DFT results

orthorhombic AsPRu in Pmn2$_1$, orthorhombic
functional: PBE
bulk modulus K: 168 GPa

monoclinic Al$_3$InN$_8$Sc$_4$ in C2/m, monoclinic
functional: PET-OMat-S (machine-learned potential)
bulk modulus K: 199 GPa

SSeTe2Zn4 in P4/mmm
functional: SevenNet-l3i5 (machine-learned potential)
bulk modulus K: 57 GPa

hexagonal NSc in P6$_3$mc, hexagonal, on the lattice of InN
functional: LDA
bulk modulus K: 107 GPa
experiment: NSc (Fm-3m): bulk modulus 221 GPa (powder, synchrotron XRD in a diamond anvil cell to 53.9 GPa)